DFT results

formula, space group, case, functional, remark, result, experiment
MgScZrN3, P3112, -, hybrid DFT (HSE06), -, calculated bandgap energy 1.58 eV, -
Cr4BeB4, C2/m, -, DFT (r2SCAN), -, highest magnetic moment on any atom 0.91 Bohr magnetons; net magnetization 0.00 T; absolute value of the spin polarization at EF 0.00 %, -
Co2GeAs5, "Imm2, No. 44", no spin, DFT (r2SCAN), -, V/N 17.4 A^3/atom, -
RbTl2I3 (10-11) surface, "P-3m1, No. 164", -, DFT (r2SCAN), -, γ_surf 0.14 J/m², -
YIn2(BO3)3, C2/c, -, hybrid DFT (HSE06), -, calculated bandgap energy 5.26 eV, -
ordered Rb0.5K0.5Sc9Zr4O2, "Pmm2, No. 25", -, DFT (r2SCAN), -, formation energy -0.71 eV per atom, -
Tl3VO4, "P6_3, No. 173", -, hybrid DFT (HSE06), -, calculated bandgap energy 3.41 eV, -
perovskite-type RbTaO3, -, -, HSEsol, -, V/N 12.8 A^3/atom, RbTaO3 (C2/m): volume = 16.53 Å³/atom (diffraction)
Th8Zn5Ga3Si10 (001) surface, "Amm2, No. 38", -, DFT (r2SCAN), "on the first side of (001), next to Si and Th", dissociation barrier of adsorbed H2 (r2SCAN) 0.39 eV; r2SCAN H2(g) dissociative chemisorption barrier 0.27 eV; dissociative chemisorption energy of H2 with fragments on neighbouring sites at the r²SCAN level 0.14 eV; transition-state energy ETS for dissociative adsorption of H2 (r²SCAN) 0.27 eV, -
ordered In1.5Al0.5O3, "Ia-3, No. 206", -, DFT (r2SCAN), -, V/N 11.9 A^3/atom, -
Ba3Ga4O9, "P-1, No. 2", Cu(i) defect, "the study of a defect (r2SCAN, against HSE06's band edges)", -, "defect formation energy at mid-gap under the most favorable growth conditions 0.70 eV; interstitial incorporation energy of copper from its elemental phase, with the Fermi level at the centre of the band gap 0.70 eV", -
alpha-ZrSi, "Pnma, No. 62", elements: metals, DFT (PBEsol), -, E_form of the lowest-energy stoichiometric antisite pair 5.42 eV, -
ZnIn2SiP4 (121) surface, "I-4, No. 82", -, r2SCAN+rVV10, -, γ_surf 1.04 J/m², -
RbY7Te20, Cmcm, -, r2SCAN+rVV10, -, total magnetic moment per atom 0.00 μB per atom, -
Co2HfGe, "Fm-3m, No. 225", -, DFT (r2SCAN), -, highest magnetic moment on any atom 1.19 Bohr magnetons; net magnetization 0.43 T; absolute value of the spin polarization at EF 100 %; E(lowest non-FM order) − E(FM) 145 meV per magnetic atom, -
Sc12Co6Pb, Im-3, -, DFT (r2SCAN), -, formation energy -0.24 eV per atom, -